{"formula": "theta-TaN", "experiment": "TaN (ε, P-62m): Young's modulus 575.65 GPa (293 K)", "xc": "r²SCAN", "G [GPa]": 258, "Young's modulus E [GPa]": 624}
{"formula": "stibiotantalite (TaSbO4)", "experiment": "band gap 3.7 eV (powder, diffuse reflectance)", "xc": "DD-r²SCANH with spin-orbit coupling", "calculated VBM–CBM gap [eV]": 4.67}
{"formula": "CsGaSe2-mC64", "xc": "r²SCAN+rVV10", "E_f [eV atom⁻¹]": -1.18}
{"formula": "CsLiGa2Te2Se2", "sg": "P21/m, no. 11", "xc": "r²SCAN+rVV10", "elongation of the Wulff shape": 1, "percentage of total facet area from the dominant form in the equilibrium morphology [%]": 32, "weighted surface energy of the Wulff shape [J m-2]": 0.29, "energy of formation of a 5 nm nanocrystal [eV atom⁻¹]": -0.832, "sphericity (Wulff construction)": 0.89}
{"formula": "Lu2YC", "sg": "P63mc, no. 186", "xc": "r²SCAN+D4", "V/N [Å^3/atom]": 23.5}
{"formula": "ZrW4Al", "sg": "P4/nmm, no. 129", "xc": "r²SCAN", "net magnetization [μ_B/atom]": 0.00}
{"formula": "Li4GeSiO6", "sg": "Pmn21, no. 31", "xc": "evGW0", "calculated VBM–CBM gap [eV]": 8.29}
{"formula": "Sr2BeSb2", "sg": "Ibam, no. 72", "case": "(0 0 1) slab", "xc": "r²SCAN+rVV10", "γ_surf [J m-2]": 0.64}
{"formula": "CoTcSi14N32", "sg": "P-1", "xc": "r²SCAN", "G [GPa]": 328, "Young's modulus E [GPa]": 744}
{"formula": "TiNb4S4", "sg": "I4/m", "xc": "r²SCAN", "E_f [eV atom⁻¹]": -1.09}
{"formula": "ordered In0.5Ga0.5S", "sg": "Pmn21, no. 31", "case": "(0 1 1) slab", "xc": "r²SCAN+rVV10", "γ_surf [J m-2]": 0.64}
{"formula": "NaSrInO3", "sg": "C2/m, no. 12", "case": "(1 3 1) slab", "xc": "r²SCAN", "γ_surf [J m-2]": 0.63}